Formula  Space group  Method  Average volume per atom [Å³ per atom]  measured
CsTbGeBr6  P312  r2SCAN+rVV10  40  -
rhombohedral Zr2MoFe3  R-3m, No. 166  r²SCAN  16  -
cubic CrRh3S4  P-43m, No. 215  r²SCAN  20  -
orthorhombic Sr2CaAg  Cmcm, No. 63  r²SCAN  40  -
tetragonal Ba2Pd4Ga3Ge  P-4m2, No. 115  r²SCAN  21  -
Cs3Sn2I4Cl3  Imm2  r2SCAN+rVV10  43  -
cubic Sr2NbWO6  Fm-3m, No. 225  r2SCAN+U  13  -
monoclinic Ba6Au2HI3  C2/m, No. 12  r2SCAN+rVV10  39  -
orthorhombic Hf2NbMn3  Amm2, No. 38  r²SCAN  17  -
orthorhombic Sc8Zr  Fmm2, No. 42  r²SCAN  25  -
orthorhombic EuDyCuS3  Pnma, No. 62  r²SCAN  21  -
monoclinic KCdNiCl6  C2, No. 5  r2SCAN+U+rVV10  27  -
tetragonal Rh2PdSi  P4/mmm, No. 123  r²SCAN  14  -
hexagonal AgS  P6_3/mmc, No. 194  r²SCAN  22  -
orthorhombic LaYMg  Cmcm, No. 63  r²SCAN  32  -
triclinic C7H8AgN5O3  P-1, No. 2  r2SCAN+rVV10  9  volume 10.00 Å³/atom (298 K, diffraction)
monoclinic K3(AsF6)Cl2  C2/m, No. 12  r²SCAN  22  -
cubic Ca6YS8  Fm-3m, No. 225  r²SCAN  24  -
ZnBeSe2  Pmn21  r²SCAN  20  -
monoclinic AuSc4Se2S  P2/m, No. 10  r²SCAN  20  -
Ca3YSn12  P4/mmm  r²SCAN  26  -
hexagonal Ba4Pd2CuZn  P-6m2, No. 187  r2SCAN+rVV10  36  -
orthorhombic PrDyS3  Pnma, No. 62  r²SCAN  23  -
tetragonal TiNbB4  I-4m2, No. 119  r²SCAN  9  -